HSE06+D3 gives ZnBeTe2 (P-4m2) a calculated least direct gap of 2.71 eV, a calculated band gap with spin-orbit coupling of 2.05 eV, a density of 5.64 g/cm³ and an energy above competing phases of 25 meV/atom. full matrix elements in PBEsol, on HSE06's bands predicts that zinc telluride has an electron mobility from full matrix elements of 1300 cm²/(V s). r2SCAN+rVV10 predicts that ordered ZrTe1.5S1.5 (Pm) has a volume of 26.1 Å³ per atom. r2SCANh predicts that silver nitrate (R3m) has an electronic permittivity of 3.09, a lowest optical vibration at Γ of -125 cm⁻¹ and a highest vibration at Γ, with the longitudinal shift of 1477 cm⁻¹. r2SCAN with the gap of HSE06, with independent particles predicts that KCdSb (P4/nmm) has a film's extinction coefficient k at 365 nm of 1.94 and a film's refractive index n at 365 nm of 2.99. r2SCANh predicts that BaZr2O5 (Pnma) has a calculated least direct gap of 5.50 eV, a calculated band gap with spin-orbit coupling of 5.30 eV, a density of 5.35 g/cm³ and an energy above competing phases of 89 meV/atom. HSE06 gives Ga2TeSe2 (Cc) a calculated least direct gap of 1.31 eV. r2SCAN+rVV10 predicts that BaSrHfSnO6 (F-43m) has a shear modulus of 105 GPa and a Young's modulus of 263 GPa. r²SCAN gives Mg2WO5 (Cmcm) an electronic permittivity of 3.86, a lowest optical vibration at Γ of 12 cm⁻¹ and a highest vibration at Γ, with the longitudinal shift of 916 cm⁻¹. anisotropic Eliashberg theory in r2SCAN predicts that Sc3ZrN4 (Cmmm) has a superconducting temperature by anisotropic Eliashberg theory in r2SCAN, with any correction for spin-orbit coupling of 0.2 K. r²SCAN gives ordered Al2CSe0.5S0.5 (I-4) a shear modulus of 71 GPa and a Young's modulus of 177 GPa. HSE06 gives lithium metasilicate (Cmc21) (remark: without LO-TO splitting) a top optical phonon of 1039 cm⁻¹. In the lab, MgZn2Se3 (alloy, P63mc) shows a thermal conductivity of 2.287 W/(m K) (295 K, photopyroelectric calorimetry). Boltzmann equation in r2SCAN+rVV10 predicts that MgZn2Se3 (Imm2) has a share of the lattice thermal conductivity that is tunnelling between modes at 300 K by the Boltzmann equation in r2SCAN of 0.80 %, a ratio of the best direction's lattice thermal conductivity to the worst's at 300 K by the Boltzmann equation in r2SCAN of 1.16, a lattice thermal conductivity in r2SCAN with dispersion forces at 300 K in the worst direction of 12.81 W/(m K), a mean width of the phonons, as a share of their frequency, at 300 K by the Boltzmann equation in r2SCAN of 0.90 % and a mean lattice thermal conductivity at 300 K by the Boltzmann equation in r2SCAN of 13.51 W/(m K). HSE06 gives ordered Mg0.25Cd0.75S (P-43m) a volume of 24.7 Å³ per atom. HSE06 gives Ca2InPN4 (Pmn21) a calculated least direct gap of 2.17 eV, a density of 4.11 g/cm³ and an energy above competing phases of 165 meV/atom. r²SCAN predicts that MgIr2Si2 (I4/mmm) has a bulk modulus of 179 GPa. r²SCAN gives the (100) surface of ScPtAl (Pnma) a surface energy of 1.60 J/m². r2SCAN+rVV10 predicts that Ac4P3S (Cmmm) has a density of 7.07 g/cm³, an energy above competing phases of 1 meV/atom, a cohesive energy of 5.58 eV/atom and a states at Fermi level of 0.23 per eV per atom. r2SCAN+rVV10 gives wurtzite magnesium selenide a net moment of 0.00 μB per atom. rev-vdW-DF2 predicts that rubidium carbodiimide (C2/m) has a volume of 20.4 Å³ per atom. r²SCAN gives Nb7Mo2(101) surface (Immm) a surface energy of 2.65 J/m². r2SCAN+rVV10 gives antimony pentachloride(0001) surface (P63/mmc) a surface energy of 0.11 J/m². r2SCAN's bands fitted to HSE06's (with spin-orbit coupling) gives TiSnO4 (P-421m) (temperature: 900, bands: hse06, carriers: holes, doping: 19) a band gap of the bands used, in HSE06 with spin-orbit coupling of 3.47 eV. HSE06 gives TiW2O8 (C2/c) a calculated band gap of 3.87 eV. r²SCAN predicts that CaCu4In (F-43m) has a net moment of 0.00 μB per atom. r²SCAN gives Sr2Pt2Cu (Immm) an energy of formation of -0.72 eV per atom. HSE06 gives MgHfN2 (R-3m) a calculated least direct gap of 3.46 eV. r2SCAN+rVV10 gives MoIn4 (Im-3m) a spin polarisation of the current, negative for the minority spin of 0.00 %, a root-mean-square Fermi velocity of 4.47 10⁵ m/s, a lowest plasma frequency of any direction of 1.21 eV, a resistivity times mean free path of 161.9 10⁻¹⁶ Ω m², a resistivity times mean free path, along the best axis of 161.9 10⁻¹⁶ Ω m² and a resistivity times mean free path, along the worst axis of 161.9 10⁻¹⁶ Ω m². r²SCAN gives YCo2Ga3 (P6/mmm) a volume of 15.5 Å³ per atom. HSEsol, of the electrons alone, at long wavelengths predicts that ordered Ga0.25Al0.75Sb (P-43m) has a birefringence of 0.000 and a refractive index of 3.288. r²SCAN gives Sc2PdGe (Fm-3m) an energy of formation of -0.85 eV per atom. r2SCAN, for the best-conducting or the mean polarisation predicts that Zr4AgIn3 (I4/mmm) (remark: above a zero of ε1 at 1.88 eV that is too damped to count) has an energy of the lowest plasmon for the best-conducting or the mean polarisation of 13.91 eV.